r2SCAN meta-GGA predicts that CuNiZn₂S₈ [P-1] has a volume of 16.5 Å³ per atom.
GGA-PBEsol predicts that Na4CrSO8 [Amm2] has a volume of 13.1 Å³ per atom.
GGA-PBE predicts that LaPd₂As₂ [I4/mmm] has a volume of 20.0 Å³ per atom.
r2SCAN meta-GGA gives face-centered cubic titanium a volume of 17.3 Å³ per atom. Experimentally, Ti (P63/mmc) has a volume of 17.66 Å³/atom (diffraction).
GGA-PBE gives CsMoFeP₂ [I-4m2] a volume of 23.2 Å³ per atom.
PBE+D3(BJ) predicts that BiSb5Te9 [Cm] has a volume of 31.9 Å³ per atom.
GGA-PBEsol gives YLuO₃ [R3c] (remark: doubtful) a volume of 13.8 Å³ per atom.
GGA-PBE gives zinc-blende indium antimonide [F-43m] a volume of 36.6 Å³ per atom. Experiment gives it a volume of 33.98 Å³/atom (diffraction).
DFT-LDA predicts that CdHgTe2 [P4/mmm] has a volume of 26.4 Å³ per atom.
r2SCAN meta-GGA gives Cd₂TeS [P4/mmm] a volume of 24.4 Å³ per atom.
MACE-MPA-0 (machine-learned potential) gives Ba₃Ca₃Hg₄ [Amm2] a volume of 37.0 Å³ per atom.
GGA-PBEsol gives RuIr [P-6m2] a volume of 13.7 Å³ per atom.
DFT-LDA gives GST124 [R3m] a volume of 29.4 Å³ per atom.
Buckingham (force field) predicts that TiO2 [Pnma] has a volume of 17.1 Å³ per atom. As measured, TiO2 (P42/mnm) has a volume of 10.41 Å³/atom (diffraction).
PBE+D3(BJ) predicts that Bi₂Sb₂S₃Se₃ [Cm] has a volume of 25.9 Å³ per atom.
PET-OMAD-S (machine-learned potential) predicts that GeSi₂C₂Sn [Cm] has a volume of 15.1 Å³ per atom.
GGA-PBE gives NiAs-type chromium antimonide a volume of 20.6 Å³ per atom. As measured, it has a volume of 19.88 Å³/atom (diffraction).
MS2 predicts that zinc-blende gallium phosphide [F-43m] has a volume of 20.7 Å³ per atom. In experiments on it, the volume is 20.24 Å³/atom (diffraction).
SevenNet-l3i5 (machine-learned potential) predicts that PbGa₂O₄ [Ama2] has a volume of 15.8 Å³ per atom. When it is measured, the volume is 15.07 Å³/atom (diffraction).
PET-OMat-S (machine-learned potential) gives gray antimony (Sb) a volume of 32.0 Å³ per atom. Measurements on Sb (R-3m) find a volume of 30.21 Å³/atom (299 K, diffraction).
rigid-ion Morse (force field) predicts that Si₃GeO₈ [P3] has a volume of 17.6 Å³ per atom.
DFT-LDA gives alpha-aluminum oxide a volume of 8.4 Å³ per atom. In the lab, Al2O3 (R-3c) shows a volume of 8.49 Å³/atom (diffraction).
GGA-PBE gives B2 FeCo a volume of 11.5 Å³ per atom. In the lab, it shows a volume of 11.66 Å³/atom (diffraction).
r2SCAN meta-GGA predicts that HZO [P-42₁m] has a volume of 12.7 Å³ per atom.